Simulation summary

Ti3N in P6322
functional: GFN1-xTB (tight binding)
wavenumber of the lowest-lying optical phonon at the Brillouin zone centre (negative if imaginary): 161.7 cm⁻¹

scheelite-type BaMoO<sub>4</sub> in I4<sub>1</sub>/a, -1.5% biaxial strain in the (001) plane
functional: PET-OMat-S (machine-learned potential)
energy relative to the unstrained structure: 2.387 meV per atom
⟨σ<sub>∥</sub>⟩ (tension positive): -1.487 GPa

ordered Mg<sub>0.25</sub>Cd<sub>0.5</sub>Zn<sub>0.25</sub>S in R3m
functional: hybrid DFT (HSE06)
a-axis lattice constant: 4.035 Å
lattice parameter c: 39.78 Å
volumetric mass density: 3.931 g/cm^3
mean nearest-neighbor separation: 2.446 Å

RhPd<sub>3</sub>Zn<sub>4</sub> in P4/mmm
functional: hybrid DFT (HSE06)
computed bandgap energy: 0.00 eV

Zn<sub>3</sub>S<sub>2</sub>Te in P3m1
functional: DFT-PBEsol
elastic stiffness constant C<sub>33</sub>: 125.1 GPa
elastic stiffness constant C<sub>44</sub>: 24.60 GPa
polycrystalline Poisson's ratio ν (Hill average): 0.306
longitudinal wave velocity of the polycrystalline aggregate: 4.641 km s⁻¹
transverse sound velocity v<sub>t</sub> of the polycrystalline aggregate: 2.455 km s⁻¹
Debye temperature from elastic constants: 291.9 K

Pt<sub>2</sub>Pd<sub>3</sub> in I4/mmm, +0.5% biaxial strain in the (110) plane
functional: PBEsol+DMFT
largest long-lived d-shell local moment in the paramagnetic state: 0.103 μ_B
largest equal-time local magnetic moment of any d shell: 0.784 μ_B
mass enhancement m*/m: 1.093

Ag2TiSeTe2 in Cmc21
functional: hybrid DFT (HSE06)
computed bandgap energy: 0.90 eV

CuIn<sub>3</sub>Sb<sub>2</sub>Te<sub>2</sub> in P-4m2, -2% uniaxial strain along [100]
functional: DFT (r2SCAN)
remark: without LO-TO splitting
highest Γ-point phonon frequency: 187 cm⁻¹

ordered ZnS<sub>0.5</sub>Te<sub>0.5</sub> in R3m
functional: DFT-PBEsol
volume: 23.4 Å3/atom

Ag2GeS3 in Cc, -0.5% biaxial strain in the (010) plane
functional: DFT-PBEsol
computed E<sub>g</sub> (direct): 0.302 eV
measured: unstrained Ag2GeS3 (Cmc21): smallest direct gap = 2.13 eV (powder, UV-vis diffuse reflectance)

PtRhCu<sub>6</sub> in P4/mmm
functional: hybrid DFT (HSE06)
E<sub>f</sub>: -0.07 eV/atom

ordered LaAgZn<sub>0.5</sub>Hg<sub>0.5</sub>Ga<sub>2</sub> in C222
functional: GAM
volume: 22.3 Å3/atom